{"formula": "K3MoS3", "sg": "#189", "xc": "r²SCAN+rVV10", "enthalpy of formation [eV atom⁻¹]": -1.09}
{"formula": "Cl6InNa3", "sg": "#63", "xc": "r²SCAN+rVV10", "enthalpy of formation [eV atom⁻¹]": -1.86}
{"formula": "antiperovskite CCo3Sn", "xc": "r2SCAN meta-GGA", "enthalpy of formation [eV atom⁻¹]": 0.15}
{"formula": "Ba3Mn4Ni2P6", "sg": "#139", "xc": "r2SCAN meta-GGA", "enthalpy of formation [eV atom⁻¹]": -0.99}
{"formula": "O12Re2Tm5", "sg": "#12", "xc": "r2SCAN meta-GGA", "enthalpy of formation [eV atom⁻¹]": -3.25}
{"formula": "B3HO5", "sg": "#29", "xc": "r2SCAN meta-GGA", "enthalpy of formation [eV atom⁻¹]": -2.28}
{"formula": "rhombohedral barium bismuthate", "xc": "r²SCAN+rVV10", "enthalpy of formation [eV atom⁻¹]": -2.07}
{"formula": "Cr5O16V3", "sg": "#1", "xc": "r²SCAN+U", "enthalpy of formation [eV atom⁻¹]": -2.26}
{"formula": "CuSTl", "sg": "#129", "xc": "r²SCAN+rVV10", "enthalpy of formation [eV atom⁻¹]": -0.34, "lab value": "formation enthalpy = -88.31 kJ/mol (298 K, EMF of cells with a Cu+ solid electrolyte)"}
{"formula": "CoNi3P2Zn2", "sg": "#6", "xc": "r2SCAN meta-GGA", "enthalpy of formation [eV atom⁻¹]": -0.30}
{"formula": "Nd2Ru3Si3", "sg": "P4/nmm", "xc": "r2SCAN meta-GGA", "enthalpy of formation [eV atom⁻¹]": -0.90}
{"formula": "CuS3SrY", "sg": "#63", "xc": "HSE06 hybrid DFT", "enthalpy of formation [eV atom⁻¹]": -1.90}
{"formula": "Co3O6Pt", "sg": "#146", "xc": "r²SCAN+U", "enthalpy of formation [eV atom⁻¹]": -1.03}
{"formula": "BaNa2Se2", "sg": "#36", "xc": "r²SCAN+rVV10", "enthalpy of formation [eV atom⁻¹]": -1.67}
{"formula": "LiSrTl", "sg": "P-62m", "xc": "r2SCAN meta-GGA", "enthalpy of formation [eV atom⁻¹]": -0.32}
{"formula": "CuLi4N2Ni", "sg": "#191", "xc": "r2SCAN meta-GGA", "enthalpy of formation [eV atom⁻¹]": -0.34}